Calculated properties

Q: What does r²SCAN give for Zn3AsI3 [Pm, #6]?
A: The formation energy is -0.55 eV per atom.

Q: What does GGA-PBE give for La4O4SeS [C2/c]?
A: The volume is 20.4 Å³ per atom.

Q: What does r2SCAN+U give for LiNiVF6 [P42nm]?
A: The calculated band gap is 1.87 eV.

Q: What does r2SCAN+rVV10 give for Na2CdSe2 [P-3m1, #164]?
A: The formation energy is -1.03 eV per atom.

Task: estimate the HSE result for β-NaFeO2.
Answer: magnetic moment 0.00 μB per atom
Experiment gives NaFeO2 (R-3m) a saturation moment per atom of 1.25 μB (in a saturating field, pulsed-field magnetization to 25 T).

Task: estimate the r²SCAN result for Fe3Co5C [R3m, #160].
Answer: formation energy 0.14 eV per atom

Q: What does r²SCAN give for BaRhF8 [P-1]?
A: The formation energy is -2.23 eV per atom.

Task: estimate the HSEsol result for LiTlMgTe2 [I-4m2, #119].
Answer: calculated least direct gap 2.61 eV, density 5.65 g/cm³ and energy above competing phases 32 meV/atom

Task: estimate the HSE result for K4AgI3 [Pm-3m, #221].
Answer: calculated least direct gap 3.08 eV

Task: estimate the r²SCAN result for SrAgSn [P-6m2, #187].
Answer: magnetic moment 0.00 μB per atom

Q: What does an optimally tuned hybrid with spin-orbit coupling give for PdSi2Se5 [Cm, #8]?
A: The calculated band gap is 2.15 eV.

Task: estimate the r2SCAN+rVV10 result for Hf2TeO6 [C2/c, #15].
Answer: density 8.59 g/cm³, energy above competing phases 101 meV/atom and cohesive energy 6.52 eV/atom

Task: estimate the r2SCAN+D4 result for AgBiS2 [C2, #5].
Answer: volume 23.1 Å³ per atom
In experiments on AgBiS2 (P-3m1), the volume is 22.79 Å³/atom (diffraction).

Q: What does r²SCAN give for hexagonal MnFeP [P-62m]?
A: The largest atomic moment is 3.14 μB, the magnetisation is 1.53 T, the size of the spin polarisation at Fermi level is 18 % and the lead of parallel spins over the best other order is 157 meV per magnetic atom.
In the lab, MnFeP (Pnma) shows an ordered moment of 2.6 μB (for Mn).

Task: estimate the r²SCAN result for YRh2Pb [Fm-3m, #225].
Answer: magnetic moment 0.21 μB per atom

Q: What does GGA-PBE give for LaPdAuInSn [P4/nmm, #129]?
A: The formation energy is -0.71 eV per atom.

Task: estimate the r²SCAN result for U2Ti3Si4 [P2_1/c, #14].
Answer: calculated band gap 0.00 eV

Task: estimate the r²SCAN result for KCu4S4 [I4/mmm].
Answer: density 4.18 g/cm³, cohesive energy 3.57 eV/atom and states at Fermi level 0.699 per eV per atom

Q: What does HSE give for Sr4ZrRu3O12 [P2_1/c, #14]?
A: The band gap by HSE06 is 1.26 eV.

Q: What does GGA-PBE give for WFeB [P-62m, #189]?
A: The formation energy is -0.36 eV per atom.

Q: What does r2SCAN+U give for NiO [P63/mmc]?
A: The density is 6.76 g/cm³ and the energy above competing phases is 21 meV/atom.
When NiO (Fm-3m) is measured, the density is 6.67 g/cm³ (slightly nickel-deficient).

Task: estimate the r2SCAN+D4 result for PBr3Cl14 [R3, #146].
Answer: volume 28.3 Å³ per atom

Q: What does r2SCAN+rVV10 give for Y12Ni2Cu2Zn3 [Immm, #71]?
A: The volume is 24.7 Å³ per atom.

Task: estimate the the learned potential PET-OMATPES, at its own relaxed structure and not DFT's result for TaNi5IrSi [P4/mmm, #123].
Answer: volume in a learned potential, at its own relaxed structure 11.82 Å³ per atom, formation energy in a learned potential, at its own relaxed structures -0.428 eV per atom and energy above rivals in a learned potential, at its own relaxed structures 35 meV per atom